Q: What does GGA-PBEsol give for ordered Ta0.75Nb0.25P [C2]?
A: The energy of mixing from NbP and TaP in the I41md structure is -1.292 meV/atom.

Task: estimate the r²SCAN result for TiGeSi [Fdd2].
Answer: density of states within about 0.4 eV of the Fermi level 0.345 states/eV per atom

Q: What does SCAN give for neutral Cd_{Pb} (site 1 of 4) in CdPb4STe4 [Cm] (30-atom host supercell, chemical potentials taken from the elemental phases) (remark: doubtful: it includes the strain energy of another functional's geometry)?
A: The formation energy is 0.2 eV.

Task: estimate the GGA-PBE result for the (11-20) surface of ZnSiP2 [P3m1] (7.5 Å film).
Answer: calculated band gap 0.5 eV
As measured, ZnSiP2 (chalcopyrite, I-42d) has a band gap of 2.1 eV (earlier experiments on single crystals).

Task: estimate the GGA-PBEsol result for neutral V_{Cu} in a sheet of CuTe (32 atoms per supercell).
Answer: density of states within about 0.4 eV of the Fermi level 0.350 states/eV per atom

Task: estimate the GGA-PBEsol result for a (11-20) slab of CaSi2 (thickness ≈ 10 Å).
Answer: work function 4.0 eV

Task: estimate the GGA-PBEsol result for the (11-20) face of rhombohedral Bi (thickness t = 13.6 Å).
Answer: density of states within about 0.2 eV of the Fermi level 0.313 states/eV per atom

Q: What does PET-OMat-S+D3(BJ) (machine-learned potential) give for a neutral S vacancy (site 4 of 4) in InGa3S4 [P3m1] (32-atom cell, from the pure elements)?
A: The formation energy is 3.2 eV.